alpha-LiH₂N, 2 GPa
functional: GGA-PBEsol
lowest q = 0 optical phonon frequency ν_opt (minus sign if imaginary): 123.7 cm-1
relative permittivity εr (electronic contribution, averaged over directions): 2.910
mean long-wavelength refractive index: 1.706
birefringence n∥ − n⊥ relative to the optic axis: 0.025

cubic BAs (space group F-43m)
functional: GFN1-xTB (tight binding)
bulk modulus: 158 GPa
expt.: bulk modulus = 142 GPa (cubic, single crystal)

LuNi3Al9 (space group R32)
functional: GGA-PBE
enthalpy of formation: -0.5 eV/atom

In4SbBi3 (space group Amm2)
functional: GGA-PBEsol
longest Sb–X distance (X = first-shell neighbor): 3.045 Å

ZnV₂O₄ (space group I4₁/amd)
functional: GGA-PBEsol
atomic volume: 10 A^3/atom
expt.: ZnV2O4 (Fd-3m): volume = 10.62 Å³/atom (diffraction)

HfWTi2O8 (space group Pm)
functional: GGA-PBEsol
enthalpy of formation: -2.9 eV/atom

In₂GaAs₃ (space group Imm2)
functional: GGA-PBEsol
lowest q = 0 optical phonon frequency ν_opt (minus sign if imaginary): 51.48 cm-1

Ca₂BiTaO₆ (space group P2₁/c)
functional: r²SCAN+rVV10
atomic volume: 14 A^3/atom

anti-CdCl2-type dicesium oxide, +2% biaxial strain parallel to (0001), zero out-of-plane strain
functional: GGA-PBEsol
strain energy per atom: 2.017 meV atom⁻¹
⟨σ∥⟩ (tension positive): 0.549 GPa

Mg₆ZnS₇ (space group R3̄m), uniaxial strain ε = -1.5% along [0001]
functional: MACE-MPA-0 (machine-learned potential)
strain energy per atom: 1.564 meV atom⁻¹
uniaxial stress (tension positive): -1.903 GPa

elemental sulfur (S) (space group P3₁21)
functional: PBE+D3(BJ)
remark: doubtful
atomic volume: 24 A^3/atom
expt.: S (Fddd): volume = 26.15 Å³/atom (293 K, diffraction)

InAuO (space group Cmme), -1% biaxial strain in the (100) plane
functional: PET-MAD-S 1.6 (machine-learned potential)
atomic volume: 20 A^3/atom